DFT results

[r2SCAN] HfV₂Co (Pmn2₁): formation energy per atom = -0.15 eV per atom
[PBEsol] Nb2FeC (P63/mmc): K0 = 206 GPa
[r2SCAN+rVV10] ZrTaV₂Se₆ (P1): maximum local magnetic moment = 2.21 μB, μ_0M_s = 0.00 T, energy change from FM to the most stable non-FM ordering = -41 meV per magnetic atom
[r2SCAN+U] Cu₃NiO₅ (C2/c): magnetic moment = 0.11 μ_B/atom
[r2SCAN+U+rVV10, by a search for non-collinear orders] MnFe3In2O9 (Cmcm): total magnetic moment allowing for noncollinear order = 3.02 μB per formula unit
[r2SCAN] Cs3CdO2(NO3) (P-1): computed smallest direct band-gap energy Eg,dir = 2.36 eV
[HSE06] BeSiN₂ (R32): volume = 10.1 Å^3/atom; vs lab value: BeSiN2 (Pna21): volume 8.36 Å³/atom (diffraction)
[r2SCAN+rVV10] Ag₃InGeO₅ (P-1): magnetic moment = 0.00 μ_B/atom
[r2SCAN] TaVGe₂ (R3): volume = 15.6 Å^3/atom
[r2SCAN] Sc₄MgSi₂ (P31m): volume = 21.4 Å^3/atom
[r2SCAN] Li₆Mn₂ON₂S (Pc): crystal density = 2.76 g/cc, E_hull (compound itself excluded from the hull) = 77 meV per atom, cohesive energy of the solid = 3.70 eV per atom
[r2SCAN] FeCoSi (P-62m): K0 = 205 GPa
[PBEsol] Co2Be (I4/mcm): formation energy per atom = -0.13 eV per atom
[r2SCAN] Ti₄Co₆Rh₂In₃Ge (R-3m): rigidity modulus = 68 GPa, Young's modulus = 178 GPa
[r2SCAN+rVV10] GaAlS₃ (C2/m), non-spin-polarized: computed smallest direct band-gap energy Eg,dir = 1.20 eV
[r2SCAN] LaTiVO₆ (Pna2₁): formation energy per atom = -3.21 eV per atom
[r2SCAN+rVV10] SnIrO4 (P21/c): maximum local magnetic moment = 0.19 μB, μ_0M_s = 0.00 T, absolute DOS spin polarization at EF = 0.00 %, energy change from FM to the most stable non-FM ordering = -5 meV per magnetic atom
[PBEsol+DMFT at 600 K with a fixed double counting] Ti₃MnC₄ (Cmmm), double counting: fixed, bands: pbesol, kelvin: 600: share of the density of states projected onto magnetic ions at the poorer gap edge in dynamical mean-field theory (0 if there is no gap or a wide band sets it) = 0.00 %
[r2SCAN+D4] A7 Sb(0001) surface: surface energy = 0.26 J m⁻²
[r2SCAN] Hf₂Nb₂Mn₆GaAl(11-21) surface (P3m1): surface energy = 2.21 J m⁻²
[r2SCAN] Sr₂FeH₆ (Fm-3m): ΔE for H₂ release = 1.26 eV per molecule, weight fraction released as H₂ in the first step = 0.85 %
[r2SCAN] Cu₂TiO₄ (P1): computed energy gap = 0.69 eV
[r2SCAN] PrZn₃WN₅ (Pna2₁): formation energy per atom = -0.59 eV per atom
[r2SCAN] δ-NiIn: magnetic moment = 0.00 μ_B/atom
[r2SCAN] Sc₃MoN₄ (C2): K0 = 227 GPa
[r2SCAN] Cr₂InSi (P-1): crystal density = 6.33 g/cc, E_hull (compound itself excluded from the hull) = 53 meV per atom, cohesive energy of the solid = 3.60 eV per atom, electronic density of states at the Fermi level N(EF) = 0.48 per eV per atom
[r2SCAN+U] CuBeO₂ (P4₂/mmc): maximum altermagnetic spin splitting = 0.86 eV, average altermagnetic (AM) splitting of opposite-spin bands = 0.242 eV, energy of the lowest non-altermagnetic order relative to the lowest altermagnetic order = 2.4 meV per magnetic atom
[r2SCAN] NbCo (Pm-3m): crystal density = 8.62 g/cc, cohesive energy of the solid = 5.71 eV per atom, electronic density of states at the Fermi level N(EF) = 0.368 per eV per atom
[r2SCAN] AlSi3 (P63/mmc): magnetic moment = 0.00 μ_B/atom
[r2SCAN+rVV10] Sc₂Pd₅Bi₃ (P3m1): magnetic moment = 0.00 μ_B/atom
[r2SCAN] AgZn₅C₃ (P3): formation energy per atom = 0.01 eV per atom
[r2SCAN] LiSi2N3 (P61), (0001) surface (remark: may be polar): surface energy = 2.78 J m⁻²